InNTi3 (R-3m, no. 166), substitutional S impurity at the N site (S_{N}), 1 in 7 by r2SCAN+rVV10 (remark: doubtful: the cells may be in different spin or electronic states, so their differences needn't come from the stated change) => total spin magnetic moment of the cell 11.04 Bohr magnetons
RuV2 (P-3m1, no. 164) by r²SCAN => mean density of states in a window of roughly ±0.2 eV centred on E_F 0.514 states/eV per atom
Cu2KNbSe4 (Pm, no. 6), substitutional Te impurity at the Se site (Te_{Se}) (next to 1 Cu and 1 Nb), 1 in 16 by r²SCAN => substitution energy E_sub 0.65 eV
rocksalt silver(I) bromide (Fm-3m, no. 225), neutral vacant Ag site (Va_{Ag}), 32-atom cell by GGA-PBEsol => theoretical largest energy gap near the Fermi level 0.625 eV, theoretical energy separation between the highest filled and lowest empty states 0.000 eV; vs experiment: undoped AgBr (Fm-3m): band gap = 2.5 eV (powder, UV-vis diffuse reflectance)
Mo3Nb2Si10 (Fmmm, no. 69) by r²SCAN => formation enthalpy -0.44 eV atom⁻¹
AlAs6In5 (P31m, no. 157), (10-10)-oriented surface, 12.7 Å film by r²SCAN => E_surf 0.52 J/m2
W4Ag (I4/m), Mg substituting for Ag, 1 in 5 by GGA-PBEsol => substitution energy E_sub -0.81 eV
CuMnTe2 (P-4m2, no. 115), substitutional Cd impurity at the Mn site (Cd_{Mn}), 25% Cd by HSE => maximum site-projected spin moment 4.498 Bohr magnetons
1T-vanadium(IV) selenide (P-3m1, no. 164), substitutional Al impurity at the vanadium site (Al_{V}), 1 in 9 by rVV10 => substitution energy E_sub 0.52 eV
BaGeNi (Pnma, no. 62), (100)-oriented surface, 8.8 Å film by HSE (remark: doubtful: it includes the strain energy of another functional's geometry) => E_surf 0.74 J/m2
RhY2Zn6 (P-3m1, no. 164), (11-20)-oriented surface, 11.1 Å film by r²SCAN => E_surf 1.31 J/m2
MoO6Sc2 (P42/mnm, no. 136), neutral antisite Sc on the Mo sublattice (Sc_{Mo}), 36-atom cell, from the pure elements by GGA-PBEsol (remark: doubtful) => E_f 2.96 eV
NiSb4SnTi10 (C2, no. 5), neutral antisite Ni on the Ti sublattice (Ni_{Ti}) (15-fold site), 32-atom cell, from the pure elements by GGA-PBEsol => E_f 1.03 eV
Cu2InSSe2 (Cc, no. 9), (010)-oriented surface, 11.7 Å film by r²SCAN => E_vac − E_F 5.57 eV
ordered Hg0.25Zn0.75Te (P1, no. 1), substitutional Se impurity at the Te site (Se_{Te}) (site 4 of 4), 1 in 16 by DFT-LDA => theoretical largest energy gap near the Fermi level 0.438 eV, theoretical energy separation between the highest filled and lowest empty states 0.438 eV
Cu2RhSc3 (P-3m1, no. 164), (10-10)-oriented surface, 7.8 Å film by HSE => E_vac − E_F 3.41 eV
HgSnAs2 (I-42d), Sb substituting for Sn, 1 in 8 by HSE => substitution energy E_sub 1.08 eV
ordered Cd0.8Hg0.2Se (R3m, no. 160), (11-20)-oriented surface, 6.5 Å film by DFT-LDA => conduction band minimum below the vacuum level 4.45 eV
ordered Sn0.5Ge0.5S0.25Te0.75 (Pm, no. 6) by rev-vdW-DF2 => volume per atom 28.2 Å^3/atom
C15 TiCo2 (Fd-3m), Ag substituting for Ti, 1 in 16 by GGA-PBEsol => substitution energy E_sub 1.58 eV
CZn (P63/mmc, no. 194), substitutional Ni impurity at the Zn site (Ni_{Zn}), 6.25% Ni by r2SCAN+rVV10 => unit cell dimension a 2.471 Å, cell length c 19.74 Å, average distance from the dopant site to its 6 nearest neighbors 2.499 Å, ΔV/V (per-atom volumes) -0.002 %
YNiGa2 (Cmcm) by DFT-LDA => mean density of states in a window of roughly ±0.4 eV centred on E_F 0.444 states/eV per atom
Ruddlesden-Popper Ba2O4Zr by GGA-PBEsol => volume per atom 16.6 Å^3/atom; vs experiment: volume = 17.16 Å³/atom (diffraction)
Th3P4-type Gd3S4 by M06-SX => maximum site-projected spin moment 7.021 Bohr magnetons